PET-OMat-S (machine-learned potential) predicts that a (110)-oriented surface of lead telluride (space group No. 225) (slab thickness = 18.1 Å) has a surface energy of 0.22 J/m2.
DFT-LDA predicts that P substituting for O (next to 2 Hf and 1 Ti) in Hf2ZrTiO8 (space group P-4m2) (1 in 16) (remark: doubtful) has a net spin moment of the cell of 0.123 μB and a largest spin moment on one atom of 0.035 μB.
As measured, CuInSe2 (I-42d) has a volume of 24.30 Å³/atom (293 K, diffraction). PET-MAD-S 1.6 (machine-learned potential) gives copper indium diselenide (space group No. 156) a volume of 24.5 Å³/atom.
DFT-LDA predicts that B4As3N (space group No. 215) has a volume of 11.1 Å³/atom.
DFT-LDA predicts that a (001)-oriented surface of Cu5Zn2 (space group No. 12) (slab thickness = 5.8 Å) has a work function of 4.67 eV.
SevenNet-l3i5+D3(BJ) (machine-learned potential) gives an atomically thin sheet of α-gallium telluride (1 monolayer) a cleavage energy of 0.32 J/m2.
r2SCAN meta-GGA predicts that a neutral Tl vacancy (VTl) in Tl3SbS3 (space group No. 160) (supercell size: 28 atoms, reference: pure elements) has a formation energy of 1.80 eV.
Measurements on SnO (P4/nmm) find an ionisation energy of 4.65 eV (film, p-type, measured in air, photoelectron spectroscopy in air). r2SCAN+D3(BJ) gives an atomically thin sheet of α-tin monoxide (space group No. 129) (1 monolayer) an ionization energy of 5.72 eV.
SevenNet-0 (machine-learned potential) predicts that a (110)-oriented surface of tetrataenite (FeNi) (slab thickness = 5.2 Å) has a surface energy of 2.12 J/m2.
TPSS gives NbWSSe3 (space group No. 156) a density of states within about 0.4 eV of the Fermi level of 0.388 states/eV per atom.
SCAN gives the (11-20) surface of GaAlN2 (space group P3m1) (9.4 Å film) an electron affinity of 3.28 eV.
DFT (PBE) gives a (110)-oriented surface of chalcopyrite magnesium silicon arsenide (space group No. 122) (slab thickness = 6.3 Å) a surface energy of 0.62 J/m2.
DFT (PBE) predicts that ordered HfGe0.5Si0.5O4 (space group No. 82) has a lattice constant a of 4.841 Å and a lattice constant c of 10.59 Å.
MACE-MPA-0 (machine-learned potential) gives a Bi-on-S substitution (BiS) in TiPtS2Se2 (space group No. 164) (1 out of 8) (remark: doubtful: it includes the strain energy of another functional's geometry) a substitution energy of 1.43 eV.
DFT-LDA predicts that a (11-20)-oriented surface of Pb2SnCd2S5 (space group No. 160) (slab thickness = 4.0 Å) (remark: doubtful: it includes the strain energy of another functional's geometry) has a surface energy of 0.34 J/m2.
DFT (PBEsol) gives a (0001)-oriented surface of β-tin nitride (slab thickness = 6.9 Å) a surface energy of 1.38 J/m2.
DFT (PBE) gives a neutral Ge vacancy (site 1 of 2) in GeSi2C2Sn (space group P3m1) (48-atom cell) a density of states within about 0.4 eV of the Fermi level of 0.108 states/eV per atom.
DFT (PBE) gives GeHf3Sn2N8 (space group No. 6) (remark: doubtful) a hole mass (harmonic mean over directions) of 2.176 m_e.
DFT (PBEsol) gives a (11-20)-oriented surface of layered LiMoO2 (space group No. 166) (slab thickness = 8.3 Å) a mean distance to the nearest neighbour of 2.001 Å, a distance between the film's outermost nuclei of 7.097 Å and a shortest distance between two atoms of 1.938 Å.
DFT (PBEsol) predicts that a neutral Y-on-Sc antisite (site 2 of 2) in YSc2InN4 (space group I-4m2) (under +2.25% of biaxial strain in the (001) plane, 32-atom cell) has a theoretical widest gap near the Fermi level of 0.553 eV and a theoretical gap between filled and empty levels of 0.553 eV.
vdW-DF-cx predicts that a (010)-oriented surface of WMoC (space group No. 18) (slab thickness = 10.5 Å) has a density of states within about 0.2 eV of the Fermi level of 0.695 states/eV per atom.
PET-OMAD-S (machine-learned potential) predicts that a (110)-oriented surface of CsTlClBr (space group No. 99) (slab thickness = 3.4 Å) has a surface energy of 0.11 J/m2.
PBE+D3 predicts that KRb2Bi (space group F-43m) has a volume of 43.8 Å³/atom.
DFT (PBEsol) predicts that the (11-20) surface of Cd4ZnTe5 (space group R3m) (6.8 Å film) has an electron affinity of 3.71 eV.